Calculated properties

Gd2 O2 Se1 (P-3m1) | DFT (PBEsol) | atomic volume: 17.5 Å^3/atom [measured: volume = 17.81 Å³/atom (diffraction)]
cubic RbCdF3 (Pm-3m) | r2SCAN meta-GGA | atomic volume: 17.2 Å^3/atom
O2 Si1 (C2/c) | DFT (PBEsol) | atomic volume: 14.9 Å^3/atom [measured: O2 Si1 (P3221): volume = 12.55 Å³/atom (diffraction)]
Si2 Sn1 (C2/m) | DFT (PBEsol) | atomic volume: 23.9 Å^3/atom
Ag1 K1 Na2 O2 (I4mm) | r²SCAN+D4 | atomic volume: 18.0 Å^3/atom
ordered In0.5Ga0.5P0.75Sb0.25 (Cmm2) | DFT (PBEsol) | atomic volume: 24.7 Å^3/atom
beta-MoSi2 (P6222), +2.4% uniaxial strain along [1-100] | DFT (PBEsol) | atomic volume: 13.4 Å^3/atom [measured: unstrained MoSi2 (I4/mmm): volume = 13.42 Å³/atom (diffraction)]
β1-V2H | PET-OMAD-S (machine-learned potential) | atomic volume: 9.3 Å^3/atom
Ge8STe7 (Pmmm) | PET-OMat-S (machine-learned potential) | atomic volume: 26.2 Å^3/atom
ordered HgS0.5Se0.5 (P3m1), +1% uniaxial strain along [0001] | rev-vdW-DF2 | atomic volume: 28.7 Å^3/atom
Al2 Co1 Ru1 (I41/amd) | MACE-MPA-0 (machine-learned potential) | atomic volume: 12.7 Å^3/atom
4H-SiC, +1% biaxial strain in the (11-20) plane | GFN1-xTB (tight binding) | atomic volume: 11.5 Å^3/atom [measured: unstrained SiC (R3m): volume = 10.35 Å³/atom (diffraction)]
Sn2PbSeTe2 (P-3m1) | PET-OMAD-S (machine-learned potential) | atomic volume: 30.1 Å^3/atom
Ge1 Mn1 Tm1 (Pnma) | DFT (PBE) | atomic volume: 18.7 Å^3/atom [measured: volume = 18.95 Å³/atom (diffraction)]
ordered CuIn0.75Ga0.25O2 (P-3m1), +1.5% biaxial strain in the (0001) plane | DFT (PBEsol) | atomic volume: 13.3 Å^3/atom
Cd1 Mg4 O6 Zn1 (Pm), -1% biaxial strain in the (001) plane | DFT (PBEsol) | atomic volume: 9.9 Å^3/atom
Ru2PtNi (P4mm), -2.4% biaxial strain in the (001) plane | DFT (PBE) | atomic volume: 13.2 Å^3/atom
FeCoPd2 (Fm-3m) | PET-OMat-S (machine-learned potential) | atomic volume: 13.8 Å^3/atom
Al8 Cu1 Pt1 Ru6 (Pmmm) | DFT-LDA | atomic volume: 13.1 Å^3/atom
In7GaTe4Se4 (Pm), +2% uniaxial strain along [100] | r²SCAN+D3(BJ) | atomic volume: 32.4 Å^3/atom
C1 N1 Zr2 (P4/mmm) | r2SCAN meta-GGA | atomic volume: 12.6 Å^3/atom
ordered Ga0.25In0.75Sb (Amm2), +3.6% uniaxial strain along [010] | r2SCAN meta-GGA | atomic volume: 34.2 Å^3/atom
Hf1 O5 W1 (I4mm) | DFT (PBE) | atomic volume: 19.6 Å^3/atom
K1 La1 O6 Sn2 (I-42m) | MACE-MPA-0 (machine-learned potential) | atomic volume: 13.6 Å^3/atom